Simulation summary

Compound  Space group  Case  Functional  Remark  Result  experiment
Ti$_3$Ru$_2$Cu  P4/mmm, #123  neutral titanium antisite on the copper site, 24-atom host supercell, chemical potentials taken from the elemental phases  SevenNet-0 (machine-learned potential)  -  defect formation energy 0.22 eV  -
RbAgO2  Pmmm  -  TASK  -  calculated maximum gap around the Fermi energy 1.312 eV; calculated energy gap between occupied and unoccupied states 1.312 eV  -
(001)-oriented chromium metal surface  Pm$\bar{3}$n, #223  6.2 Å slab  DFT-LDA  -  vacuum work function 5.01 eV  Cr (Im-3m): work function = 4.51 eV (mean of several measurements)
Mg$_3$HgSSe$_3$  Pm, #6  -  HSE  -  calculated band gap 2.28 eV  -
AuZnPd$_2$In$_2$  Cm, #8  -  r²SCAN  -  unit cell dimension a 7.805 Å; lattice parameter b 4.515 Å; c lattice constant 5.857 Å; density 11.34 g/cm^3; average distance from each atom to its closest neighbor 2.720 Å; average distance from Zn to its 14 nearest neighbors 3.030 Å  -
Cs$_3$GaP$_2$  P2$_1$/c, #14  -  SevenNet-l3i5 (machine-learned potential)  -  E$_f$ -0.44 eV atom⁻¹  -
ScTl5S4  C2/m  sheet, 2 layers  rVV10  -  cleavage energy E$_{cl}$ 0.49 J/m^2  -
MnBiVO$_5$  P$\bar{1}$, #2  -  HSE  -  unit cell dimension a 5.395 Å; lattice parameter b 6.952 Å; c lattice constant 7.038 Å  a = 6.912, b = 6.991, c = 5.354 Å (X-ray diffraction, on the paper's own axes)
Ba$_3$Ga$_4$Si$_2$  C2/m, #12  neutral silicon self-interstitial, 27-atom supercell  HSE  -  electronic density of states near the Fermi level (within about 0.4 eV) 0.322 states/eV per atom  -
(100)-oriented CdNiF$_4$ surface  Cmmm, #65  10.4 Å slab  vdW-DF2  -  ionization potential 7.90 eV  -
Ge10Si5C  P1  -  SOGGA  -  electronic density of states near the Fermi level (within about 0.4 eV) 0.068 states/eV per atom  -
Ba$_6$Sr$_2$Pd  Fm$\bar{3}$m, #225  neutral nitrogen interstitial defect, 36-atom supercell  r²SCAN+D3(BJ)  doubtful: the moment doesn't fit the electron count, so bands are partly filled on this k-mesh  total spin magnetic moment of the cell 2.25 μ_B; maximum atom-resolved spin moment 0.039 μ_B  -